| formula | space group | system | functional | result | observed |
|---|---|---|---|---|---|
| Cs₂Ba₂O₃ | P2₁/c | - | r2SCAN | crystallographic density D_x 5.02 g/cm³; energy relative to competing phases 29 meV/atom; energy of cohesion 4.02 eV atom⁻¹ | - |
| Ba₃CrS₅ | P6₃/mcm | - | r2SCAN | calculated bandgap energy 0.00 eV | - |
| ordered CdGeAs₁.₅P₀.₅(110) slab | C2 | - | r2SCAN | E_surf 0.70 J/m² | - |
| RbScSe₂ | R-3m | - | r2SCAN | cell volume per atom 27.6 Å^3/atom | - |
| NaDyTi2O6 | Pmn21 | - | r2SCAN+U | modulus of rigidity (G) 93 GPa; elastic modulus (E) 238 GPa | - |
| ScZrSb | I4/mmm | no spin | r2SCAN | calculated bandgap energy 0.00 eV | - |
| SrLa₃MgAlO₈ | Amm2 | - | r2SCAN | net magnetization 0.00 μB/atom | - |
| LaNiGe₃(111) slab | Cmmm | no spin | r2SCAN | E_surf 1.07 J/m² | - |
| P2-NaCoO₂ | - | - | r2SCANh | ΔE_f -1.62 eV atom⁻¹ | - |
| Sc₃P₂ | Pnma | - | r2SCAN | modulus of rigidity (G) 63 GPa; elastic modulus (E) 156 GPa | - |
| Ca3Ga3TaSi2O14 | P321 | - | HSE06 | calculated bandgap energy 5.88 eV | - |
| Hf₂MoIr | Fm-3m | - | r2SCAN | modulus of rigidity (G) 88 GPa; elastic modulus (E) 230 GPa | - |
| Ni2GaGe3 | C2221 | - | r2SCAN | ΔE_f -0.18 eV atom⁻¹ | - |
| KSbO₂ | C2/c | - | r2SCAN | crystallographic density D_x 4.25 g/cm³; energy relative to competing phases -37 meV/atom; energy of cohesion 3.92 eV atom⁻¹ | - |
| Li₃SbO₄ | P2/c | - | r2SCAN | net magnetization 0.00 μB/atom | - |
| Co₁₃Ni₂ | P-1 | - | r2SCAN | maximum local moment m_max 2.06 μB; magnetization 1.88 T; absolute value of the spin polarization at E_F 70 %; E(lowest non-FM order) − E(FM) 68 meV per magnetic atom | - |
| orthorhombic BaGe₂ | - | - | HSE06 with spin-orbit coupling | calculated bandgap energy 1.04 eV | band gap 1.0 eV (orthorhombic) |
| ilmenite-type ZnSiO₃ | - | - | HSE06 | calculated min. direct gap 6.18 eV | - |
| c-TiS₂(100) slab | - | - | r2SCAN | E_surf 0.44 J/m² | - |
| Li₄Fe₃Cr₃Sb₂O₁₆(110) slab | Cm | - | r2SCAN+U | E_surf 1.00 J/m² | - |
| chalcopyrite ZnSiAs2 | I-42d | - | HSE06 | calculated min. direct gap 1.74 eV; bandgap calculated with spin–orbit coupling (SOC) 1.67 eV | smallest direct gap 2.13 eV (chalcopyrite, 300 K, A transition, pseudodirect material), band gap 1.7 eV (chalcopyrite, 300 K, direct) |
| beta-Si₃N₄ | P6₃/m | - | r2SCAN, harmonic | softest optical mode frequency at the Γ point (r2SCAN, negative for an unstable mode) 185 1/cm; frequency of the top phonon branch at Γ at the r2SCAN level, ignoring LO-TO splitting 1068 1/cm; lowest phonon frequency at cell-doubling wave vectors from r2SCAN (negative values denote imaginary modes) 101 1/cm; largest-magnitude imaginary frequency in the r2SCAN phonon spectrum (shown as negative, 0 if none) 0 1/cm; highest lattice vibrational frequency from the r2SCAN meta-GGA 1144 1/cm; mode-averaged phonon frequency ω_avg from the r2SCAN meta-GGA 625 1/cm | highest zone-centre phonon 1047 cm⁻¹ (Raman) |
| PN₂H | P2₁2₁2₁ | - | HSE06 | calculated bandgap energy 6.27 eV | - |
| Cu₂HgSiSe₂S₂ | C2 | - | HSE06 | calculated bandgap energy 1.23 eV | - |